Calculated properties

ZrCr3 [R-3m] was studied in r²SCAN, where its modulus of elasticity in shear equals 56.6 GPa, its Young's modulus equals 139 GPa, its Poisson's ratio (μ) equals 0.23, its theoretical density equals 6.30 g/cm^3, its bulk modulus −V(∂P/∂V) equals 84.1 GPa and its universal elastic anisotropy index equals 0.56.
Within r²SCAN, VW4Mo2 [P-1] is found to have a modulus of elasticity in shear of 136 GPa, a Young's modulus of 353 GPa, a Poisson's ratio (μ) of 0.30, a theoretical density of 15 g/cm^3, a bulk modulus −V(∂P/∂V) of 289 GPa and a universal elastic anisotropy index of 0.12.
Y2Rh9B6 [P6/mmm] was studied in r²SCAN, where its modulus of elasticity in shear equals 109 GPa, its Young's modulus equals 281 GPa, its Poisson's ratio (μ) equals 0.29, its theoretical density equals 8.48 g/cm^3, its bulk modulus −V(∂P/∂V) equals 219 GPa and its universal elastic anisotropy index equals 0.15.
Within r²SCAN, La2MgNi2 [P4/mbm] is found to have a modulus of elasticity in shear of 21.1 GPa, a Young's modulus of 56.4 GPa, a Poisson's ratio (μ) of 0.33, a theoretical density of 6.15 g/cm^3, a bulk modulus −V(∂P/∂V) of 56.7 GPa and a universal elastic anisotropy index of 0.66.
BaNi2In [R-3m] was studied in r²SCAN, where its modulus of elasticity in shear equals 21.6 GPa, its Young's modulus equals 57.9 GPa, its Poisson's ratio (μ) equals 0.34, its theoretical density equals 6.58 g/cm^3, its bulk modulus −V(∂P/∂V) equals 56.8 GPa and its universal elastic anisotropy index equals 1.7.
La4PtAu3 [Pmm2] was studied in r²SCAN, where its modulus of elasticity in shear equals 17.0 GPa, its Young's modulus equals 47.3 GPa, its Poisson's ratio (μ) equals 0.39, its theoretical density equals 10.3 g/cm^3, its bulk modulus −V(∂P/∂V) equals 74.1 GPa and its universal elastic anisotropy index equals 1.1.
Within r²SCAN, Ta2RuAu [I4/mmm] is found to have a modulus of elasticity in shear of 66.1 GPa, a Young's modulus of 182 GPa, a Poisson's ratio (μ) of 0.38, a theoretical density of 16.8 g/cm^3, a bulk modulus −V(∂P/∂V) of 244 GPa and a universal elastic anisotropy index of 14.
Within r²SCAN, CoIr2Te6 [C2/m] is found to have a modulus of elasticity in shear of 50.3 GPa, a Young's modulus of 125 GPa, a Poisson's ratio (μ) of 0.24, a theoretical density of 9.44 g/cm^3, a bulk modulus −V(∂P/∂V) of 77.6 GPa and a universal elastic anisotropy index of 0.64.
Within r²SCAN, Ti3Cu2Zn3 [Immm] is found to have a modulus of elasticity in shear of 61.4 GPa, a Young's modulus of 158 GPa, a Poisson's ratio (μ) of 0.29, a theoretical density of 6.77 g/cm^3, a bulk modulus −V(∂P/∂V) of 125 GPa and a universal elastic anisotropy index of 1.3.
Within r²SCAN, Sc2Rh4GeSi [Amm2] is found to have a modulus of elasticity in shear of 74.6 GPa, a Young's modulus of 196 GPa, a Poisson's ratio (μ) of 0.31, a theoretical density of 8.23 g/cm^3, a bulk modulus −V(∂P/∂V) of 171 GPa and a universal elastic anisotropy index of 0.23.
Within r2SCAN+rVV10, CuPt-ordered In2SbAs [R3m] is found to have a modulus of elasticity in shear of 24.5 GPa, a Young's modulus of 63.3 GPa, a Poisson's ratio (μ) of 0.30, a theoretical density of 5.64 g/cm^3, a bulk modulus −V(∂P/∂V) of 51.5 GPa and a universal elastic anisotropy index of 0.67.
KYS2 [R-3m] was studied in r2SCAN+rVV10, where its modulus of elasticity in shear equals 32.2 GPa, its Young's modulus equals 79.4 GPa, its Poisson's ratio (μ) equals 0.23, its theoretical density equals 3.13 g/cm^3, its bulk modulus −V(∂P/∂V) equals 49.1 GPa and its universal elastic anisotropy index equals 0.50.
Within r²SCAN, Y4AgSeS2 [P2/m] is found to have a modulus of elasticity in shear of 36.2 GPa, a Young's modulus of 94.7 GPa, a Poisson's ratio (μ) of 0.31, a theoretical density of 5.47 g/cm^3, a bulk modulus −V(∂P/∂V) of 81.7 GPa and a universal elastic anisotropy index of 2.1.
Within r²SCAN, Ca3Au4In7 [C2/m] is found to have a modulus of elasticity in shear of 24.6 GPa, a Young's modulus of 65.8 GPa, a Poisson's ratio (μ) of 0.34, a theoretical density of 8.58 g/cm^3, a bulk modulus −V(∂P/∂V) of 66.4 GPa and a universal elastic anisotropy index of 0.37.
Within r2SCAN+U, MnV(PO4)2F2 [P-1] is found to have a modulus of elasticity in shear of 39.5 GPa, a Young's modulus of 96.9 GPa, a Poisson's ratio (μ) of 0.23, a theoretical density of 3.33 g/cm^3, a bulk modulus −V(∂P/∂V) of 54.9 GPa and a universal elastic anisotropy index of 2.9.
Within r²SCAN, PdPt9Zn2 [P4/mmm] is found to have a modulus of elasticity in shear of 74.6 GPa, a Young's modulus of 203 GPa, a Poisson's ratio (μ) of 0.36, a theoretical density of 18.5 g/cm^3, a bulk modulus −V(∂P/∂V) of 241 GPa and a universal elastic anisotropy index of 0.49.
MgCuGe [P4/nmm] was studied in r²SCAN, where its modulus of elasticity in shear equals 40.4 GPa, its Young's modulus equals 104 GPa, its Poisson's ratio (μ) equals 0.29, its theoretical density equals 5.43 g/cm^3, its bulk modulus −V(∂P/∂V) equals 82.6 GPa and its universal elastic anisotropy index equals 0.09.
Within r2SCAN+rVV10, La2BiTe [I4_1/amd] is found to have a modulus of elasticity in shear of 30.4 GPa, a Young's modulus of 77.4 GPa, a Poisson's ratio (μ) of 0.27, a theoretical density of 7.28 g/cm^3, a bulk modulus −V(∂P/∂V) of 57.0 GPa and a universal elastic anisotropy index of 2.6.
Ca2Ni3RuGe4 [P-4m2] was studied in r²SCAN, where its modulus of elasticity in shear equals 54.8 GPa, its Young's modulus equals 142 GPa, its Poisson's ratio (μ) equals 0.29, its theoretical density equals 6.55 g/cm^3, its bulk modulus −V(∂P/∂V) equals 115 GPa and its universal elastic anisotropy index equals 0.16.
Ni3Bi4 [C2/m] was studied in r²SCAN, where its modulus of elasticity in shear equals 34.6 GPa, its Young's modulus equals 89.9 GPa, its Poisson's ratio (μ) equals 0.30, its theoretical density equals 11.1 g/cm^3, its bulk modulus −V(∂P/∂V) equals 74.8 GPa and its universal elastic anisotropy index equals 0.24.
Within r²SCAN, Ti5SnSi2 [I4/mcm] is found to have a modulus of elasticity in shear of 73.9 GPa, a Young's modulus of 185 GPa, a Poisson's ratio (μ) of 0.25, a theoretical density of 5.17 g/cm^3, a bulk modulus −V(∂P/∂V) of 123 GPa and a universal elastic anisotropy index of 0.29.
Y2WMoSi2C [Cm] was studied in r²SCAN, where its modulus of elasticity in shear equals 80.6 GPa, its Young's modulus equals 205 GPa, its Poisson's ratio (μ) equals 0.27, its theoretical density equals 7.10 g/cm^3, its bulk modulus −V(∂P/∂V) equals 149 GPa and its universal elastic anisotropy index equals 0.68.
Sc8CO3N3 [R-3m] was studied in r²SCAN, where its modulus of elasticity in shear equals 121 GPa, its Young's modulus equals 293 GPa, its Poisson's ratio (μ) equals 0.21, its theoretical density equals 4.18 g/cm^3, its bulk modulus −V(∂P/∂V) equals 171 GPa and its universal elastic anisotropy index equals 0.08.
Within r²SCAN, Sc6Ni5Ga [Cmmm] is found to have a modulus of elasticity in shear of 44.3 GPa, a Young's modulus of 117 GPa, a Poisson's ratio (μ) of 0.32, a theoretical density of 5.43 g/cm^3, a bulk modulus −V(∂P/∂V) of 111 GPa and a universal elastic anisotropy index of 0.08.
In the lab, Mg3(PO4)2 (P21/c) shows a density of 2.76 g/cm³ (farringtonite) and a bulk modulus of 81.6 GPa (chopinite (Mg-sarcopside), Mg3(PO4)2-II, powder, 300 K, synchrotron energy-dispersive XRD). chopinite magnesium orthophosphate [P2_1/c] was studied in r²SCAN, where its modulus of elasticity in shear equals 60.2 GPa, its Young's modulus equals 149 GPa, its Poisson's ratio (μ) equals 0.23, its theoretical density equals 3.06 g/cm^3, its bulk modulus −V(∂P/∂V) equals 89.6 GPa and its universal elastic anisotropy index equals 0.50.
Within r²SCAN, Mg4Co [Ibam] is found to have a modulus of elasticity in shear of 21.2 GPa, a Young's modulus of 55.4 GPa, a Poisson's ratio (μ) of 0.31, a theoretical density of 2.66 g/cm^3, a bulk modulus −V(∂P/∂V) of 46.3 GPa and a universal elastic anisotropy index of 2.9.
KLiPO3F·H2O [P2_1/c] was studied in r²SCAN, where its modulus of elasticity in shear equals 14.5 GPa, its Young's modulus equals 38.1 GPa, its Poisson's ratio (μ) equals 0.31, its theoretical density equals 2.29 g/cm^3, its bulk modulus −V(∂P/∂V) equals 33.5 GPa and its universal elastic anisotropy index equals 0.93.
Ca3Zn4Sn2 [C2/m] was studied in r²SCAN, where its modulus of elasticity in shear equals 32.9 GPa, its Young's modulus equals 78.8 GPa, its Poisson's ratio (μ) equals 0.20, its theoretical density equals 4.93 g/cm^3, its bulk modulus −V(∂P/∂V) equals 35.7 GPa and its universal elastic anisotropy index equals 2.3.
Within r²SCAN, Ti8MoBi2 [C2/m] is found to have a modulus of elasticity in shear of 47.1 GPa, a Young's modulus of 122 GPa, a Poisson's ratio (μ) of 0.29, a theoretical density of 7.26 g/cm^3, a bulk modulus −V(∂P/∂V) of 97.4 GPa and a universal elastic anisotropy index of 0.33.
Within r²SCAN, Hf4C3O [Cmmm] is found to have a modulus of elasticity in shear of 179 GPa, a Young's modulus of 431 GPa, a Poisson's ratio (μ) of 0.20, a theoretical density of 12.9 g/cm^3, a bulk modulus −V(∂P/∂V) of 241 GPa and a universal elastic anisotropy index of 0.03.
Within r²SCAN, Ta4W2Mo3 [P-3m1] is found to have a modulus of elasticity in shear of 92.0 GPa, a Young's modulus of 246 GPa, a Poisson's ratio (μ) of 0.34, a theoretical density of 15.3 g/cm^3, a bulk modulus −V(∂P/∂V) of 251 GPa and a universal elastic anisotropy index of 0.36.
RuSeS [Pmn21] was studied in r²SCAN, where its modulus of elasticity in shear equals 101 GPa, its Young's modulus equals 250 GPa, its Poisson's ratio (μ) equals 0.23, its theoretical density equals 6.96 g/cm^3, its bulk modulus −V(∂P/∂V) equals 154 GPa and its universal elastic anisotropy index equals 0.49.